Computed values

Calculations on CuPt-ordered GaAlAs2 (11-20) (t_film = 12.1 Å) with HSE06@PBE yield an electron affinity of 3.94 eV.
Calculations on As_Te in trigonal WSTe in P-3m1 (-2.25% biaxial strain in the (0001) plane (indexed on the ordered cell), 1 in 8) with PBE+D3(BJ) yield an energy of substitution of 0.15 eV.
Calculations on a neutral Ge vacancy (site 4 of 4) in Ge4SSe2Te in R3m (32-atom cell) with DFT-PBE yield a computed largest spacing between adjacent energy levels near the Fermi level of 0.584 eV and a computed ε(lowest unoccupied) − ε(highest occupied) of 0.000 eV.
Calculations on 6H-cadmium diiodide in P-3m1 with DFT-PBEsol (remark: doubtful: it includes the strain energy of another functional's geometry) yield a ΔEf of -0.76 eV atom⁻¹. Experiment gives CdI2 (phase not stated) a formation enthalpy of -48.6 kcal/mol, or -0.703 eV/atom (298 K).
Calculations on Al_Cd in trigonal Mg2CdZnTe4 in P3m1 (on 1 of 4 sublattice sites) with rev-vdW-DF2 (remark: doubtful: it includes the strain energy of another functional's geometry) yield an energy of substitution of 0.89 eV.
With r2SCAN+D3(BJ)-ATM, we obtain for ScTi3N4 in R-3m a DOS within ~0.4 eV of EF of 0.347 states/eV per atom.
With DFT-PBE, we obtain for tetragonal Ti2Ag (110) in I4/mmm (t_film = 12.1 Å) a WF of 3.86 eV.
With PW91, we obtain for hexagonal BaSrH3NO6 in P-6 (remark: doubtful) a hole eff. mass (directional harmonic avg.) of 2.027 m_e.
Calculations on O_i^0 in trigonal germanium(IV) selenide (GeSe2) in P-3m1 (27-atom supercell, Se-rich conditions) with SevenNet-0 (machine-learned potential) (remark: doubtful: it includes the strain energy of another functional's geometry) yield a ΔEf of -0.24 eV.
Calculations on Mn substituting for Ni in NiCu2 in Fm-3m (1 in 8) with DFT-PBEsol (remark: doubtful: it includes the strain energy of another functional's geometry) yield an energy of substitution of 0.55 eV.
With DFT-PBE, we obtain for C_N (site 1 of 6) in trigonal YSc2In3N6 in P3m1 (on 1 of 18 sublattice sites) a computed largest spacing between adjacent energy levels near the Fermi level of 1.184 eV and a computed ε(lowest unoccupied) − ε(highest occupied) of 0.000 eV.
Calculations on a 2D sheet of orthorhombic TiMoSe4 in Pmma (2L) with PBE+D2 yield a computed band-gap energy of 0.00 eV.
With HSE06@PBE, we obtain for the (100) surface of ZrSi3O8 in Cmmm (9.1 Å film) a computed band-gap energy of 3.92 eV.
With DFT-r2SCAN, we obtain for rhombohedral ScInO3 (11-20) in R3c (t_film = 8.1 Å) a surface energy of 1.55 J m-2.
Calculations on orthorhombic Hg2MgSTe2 (100) in Imm2 (t_film = 6.7 Å) with DFT-PBEsol yield an electron affinity of 4.42 eV.
Calculations on a neutral In vacancy (site 1 of 3) in InGaN2 in P3m1 (36-atom cell) with DFT-r2SCAN yield a computed ε(lowest unoccupied) − ε(highest occupied) of 0.186 eV.
With DFT-PBE, we obtain for Ta_Zr (site 3 of 4) in trigonal HfZrN2 in P3m1 (Ta doping level: 8.33%) a DOS within ~0.4 eV of EF of 0.269 states/eV per atom.
Calculations on In3AlSbP3 in Pmm2 with DFT-PBE yield a V/N of 27.2 Å³ per atom.
Calculations on trigonal Hf2TaC3 (10-10) in P-3m1 (t_film = 5.6 Å) with DFT-PBEsol yield a surface energy of 3.88 J m-2.
Calculations on orthorhombic NbPS in Immm with DFT-PBE yield a unit cell dimension a of 3.452 Å, a unit cell dimension b of 4.728 Å, a c-axis lattice parameter of 11.99 Å, a calculated density of 5.294 g cm⁻³, an average nearest-neighbor distance of 2.478 Å and a shortest interatomic distance of 2.247 Å. Experimentally, NbPS (Immm) has a = 3.438, b = 4.725, c = 11.88 Å (diffraction, on the paper's own axes) and a density of 5.29 g/cm³ (powder).
With vdW-DF-C09, we obtain for Ge3Sn2SiN8 in Pm (remark: doubtful) a hole eff. mass (directional harmonic avg.) of 1.618 m_e.
With DFT-r2SCAN, we obtain for the (11-20) surface of Pb2SSe in R-3m (6.5 Å film) a WF of 4.36 eV.
Calculations on the (010) surface of PtCuSn2 in Pnnm (7.0 Å film) with DFT-PBEsol yield an average nearest-neighbor distance of 2.611 Å, an extent of the slab's atomic coordinates along the surface normal of 5.433 Å and a shortest interatomic distance of 2.586 Å.
Calculations on hexagonal HfZr in P-6m2 with DFT-PBE (remark: doubtful: it includes the strain energy of another functional's geometry) yield a ΔEf of 0.01 eV atom⁻¹.